Experimentally, Zn2TiO4 (alloy, Fd-3m) has a bulk modulus of 162 GPa (synchrotron XRD in a diamond-anvil cell). Within r²SCAN, Reuss's bound at 300 K, Zn2TiO4 in P4322 is found to have a bulk modulus in the Reuss approximation at T = 300 K from the r2SCAN meta-GGA of 171.4 GPa.
Within DFT-r2SCAN, LaRhPt3B in P6/mmm is found to have a cell volume per atom of 16.5 Å3/atom.
Within DFT-r2SCAN, AgMgGaSe3 in Cm is found to have a cell volume per atom of 25.4 Å3/atom.
Lu2Mo4O15 in P21/c was studied in DFT-HSE06, where its computed minimum vertical gap between the valence and conduction bands equals 4.84 eV.
BaMg2O3 in P-3m1 was studied in DFT-r2SCAN, where its calculated density equals 5.09 g cm⁻³, its ΔE vs. competing phases equals 331 meV atom⁻¹ and its E_coh equals 4.90 eV/atom.
A15 Mo3Ge(110) surface in Pm-3n was studied in DFT-r2SCAN, where its surface energy equals 2.48 J/m2.
TiMnPt2 in I4/mmm was studied in DFT-r2SCAN, where its calculated density equals 13.63 g cm⁻³, its ΔE vs. competing phases equals 7 meV atom⁻¹, its E_coh equals 5.69 eV/atom and its electronic DOS g(EF) equals 0.50 per eV per atom.
half-Heusler LaPdBi was studied in r²SCANh, where its computed minimum vertical gap between the valence and conduction bands equals 1.04 eV, its calculated density equals 9.13 g cm⁻³ and its ΔE vs. competing phases equals -119 meV atom⁻¹.
Within r²SCAN+rVV10, Ni2GaGe in P21/m is found to have a cell volume per atom of 13.0 Å3/atom.
Experimentally, LaAsTe (Pnma) has a volume of 28.05 Å³/atom (153 K, diffraction). LaAsTe in Pnma was studied in DFT-r2SCAN, where its cell volume per atom equals 28.9 Å3/atom.
Within DFT-r2SCAN, CaHg8(110) surface in I4/mmm is found to have a surface energy of 0.34 J/m2.
Within r²SCAN+rVV10, ordered GaSb0.5As0.5 in I-42d is found to have a cell volume per atom of 25.3 Å3/atom.